According to GGA-PBE, PbSrHf2O6 (space group Fm-3m, No. 225) (remark: doubtful: it includes the strain energy of another functional's geometry) has a heat of formation of -2.97 eV per atom.
According to MACE-MPA-0 (machine-learned potential), CdFe2O4 (space group I41/amd) (remark: doubtful) has a V/N of 12.4 A^3/atom.
According to GGA-PBEsol, YGaN2 (space group P3m1) has a me* of 0.14 m_0.
According to GGA-PBEsol, AuIn2 (space group Fm-3m, No. 225) has a density of states within about 0.2 eV of the Fermi energy of 0.346 states/eV per atom.
According to PBE+D3, rutile MgF2 (-3.6% biaxial strain in the (001) plane, other dimensions held) has a lowest Γ-point phonon frequency excluding acoustic modes (imaginary reported as negative) of -56.75 cm-1.
According to MACE-MPA-0+D3(BJ) (machine-learned potential), ordered GaSe0.625S0.375 (space group P3m1, No. 156) has a V/N of 23.7 A^3/atom.
At the PET-OMAD-S (machine-learned potential) level, ordered ZnS0.75Se0.25 (space group P3m1, No. 156) (+2.4% shear strain between [0001] and [1-100]) shows a strain energy of 0.961 meV/atom and a shear stress of 0.646 GPa.
According to r2SCAN meta-GGA, ScGaN2 (space group R-3m) has a lowest Γ-point phonon frequency excluding acoustic modes (imaginary reported as negative) of 89.43 cm-1.
According to GGA-PBEsol, gamma-CuBr (space group F-43m) (+1.6% uniaxial strain along [110], other dimensions held) (remark: without LO-TO splitting) has a highest phonon wavenumber at q = 0 (without LO–TO splitting) of 138 cm-1. Measurements on unstrained CuBr (F-43m) find a highest zone-centre phonon of 138 cm⁻¹ (single crystal, 80 K, Raman).
According to MACE-MPA-0 (machine-learned potential), MnFeCo2Ni4 (space group Pmm2, No. 25) has a lowest Γ-point phonon frequency excluding acoustic modes (imaginary reported as negative) of 134.8 cm-1.
According to GGA-PBE, Ca2CdGeO5 (space group Pmm2, No. 25) (+1.5% shear strain between [100] and [001]) has a strain energy of 0.094 meV/atom and a shear stress of 0.102 GPa.
According to non-SCC DFTB (tight binding), rock salt SiC has a relative energy vs. the sphalerite-type polymorph of 901.1 meV/atom.
At the DFT-LDA level, MnFe2Pt4Ni5 (space group Pmm2) shows a heat of formation of -0.13 eV per atom.
At the SevenNet-l3i5 (machine-learned potential) level, Zn2HfSnO6 (space group R3, No. 146) shows a shear modulus (VRH average) of 69.80 GPa, a Young's modulus E in the Hill approximation of 183.3 GPa, a C11 of 282.4 GPa, a C12 of 133.2 GPa, a C13 of 108.3 GPa and a C33 of 221.5 GPa.
According to GGA-PBEsol, vacancy-ordered double perovskite Cs2PtCl6 has a hole effective mass mh* harmonically averaged over directions of 3.282 m_0.
According to GGA-PBE, α-NiS (space group P63/mmc) (+1.2% biaxial strain in the (0001) plane) has a V/N of 13.6 A^3/atom. When unstrained NiS (P63/mmc) is measured, the volume is 13.60 Å³/atom (diffraction).
At the SCAN level, AuGaBi2 (space group P3m1, No. 156) shows a density of states within about 0.2 eV of the Fermi energy of 0.482 states/eV per atom.
According to HSE06 hybrid DFT, ordered MoS0.5Se1.5 (space group Imm2, No. 44) (+2% biaxial strain in the (010) plane) has a computed Eg^dir of 1.300 eV.
According to SevenNet-l3i5 (machine-learned potential), Hf4TiCN4 (space group R3m, No. 160) has a lowest Γ-point phonon frequency excluding acoustic modes (imaginary reported as negative) of 66.69 cm-1.
According to GGA-PBEsol, Sn2Si4C5Ge (space group Pm) has a density of states within about 0.4 eV of the Fermi energy of 0.087 states/eV per atom.
According to GGA-PBE, AgHZnP2O7 (space group P-1, No. 2) (remark: doubtful) has a hole effective mass mh* harmonically averaged over directions of 6.914 m_0.
At the PET-OMAD-S (machine-learned potential) level, Ti2NbCN2 (space group Amm2, No. 38) shows a lowest Γ-point phonon frequency excluding acoustic modes (imaginary reported as negative) of 133.0 cm-1.
According to GGA-PBE, ordered Ga0.25Al0.75N (space group P-43m, No. 215) (-1% biaxial strain in the (001) plane) has a lowest Γ-point phonon frequency excluding acoustic modes (imaginary reported as negative) of 241.2 cm-1 and an average ε∞ of 4.889.
At the SevenNet-0 (machine-learned potential) level, Sn2HfSiO8 (space group P2, No. 3) shows a lowest Γ-point phonon frequency excluding acoustic modes (imaginary reported as negative) of 129.5 cm-1.
According to WC, ordered CdSe0.5Te0.5 (space group R3m, No. 160) has a heat of formation of -0.45 eV per atom.
At the GGA-PBE level, Si6CGe5 (space group P3m1) shows a V/N of 20.2 A^3/atom.
At the SevenNet-l3i5 (machine-learned potential) level, MgCd2Ca2HgO6 (space group Cm) shows a B0 of 90 GPa.
According to GFN1-xTB (tight binding), gray tin (Sn) (at 3 GPa) (remark: without LO-TO splitting) has a highest phonon wavenumber at q = 0 (without LO–TO splitting) of 226 cm-1. As measured, Sn (diamond cubic (alpha-Sn), Fd-3m) has a highest zone-centre phonon of 198 cm⁻¹ (film, 300 K, Raman spectroscopy).
According to r2SCAN meta-GGA, W (space group Im-3m, No. 229) has a C44 of 151.1 GPa, a Poisson's ratio from the Hill-averaged bulk and shear moduli of 0.286, a longitudinal sound speed in the polycrystalline material of 5.274 km/s, a transverse elastic wave velocity in the polycrystal of 2.886 km/s and an elastic Debye temperature θD of 381.0 K. Measurements on it find a C44 of 151.5 GPa (single crystal), a Poisson's ratio of 0.278 (isotropic-solid value), a longitudinal speed of sound of 5.18 km/s (ultrasonic), a transverse speed of sound of 2870 m/s, or 2.87 km/s (bcc) and a Debye temperature of 400 K (calorimetric, low-temperature limit).
According to TPSS, CaGa2 (space group Fd-3m, No. 227) has a V/N of 20.5 A^3/atom.
According to DFT-LDA, GaSbI (space group P-3m1, No. 164) has a density of states within about 0.2 eV of the Fermi energy of 0.402 states/eV per atom.
At the GGA-PBEsol level, Ge7C (space group Cm, No. 8) shows a V/N of 19.8 A^3/atom.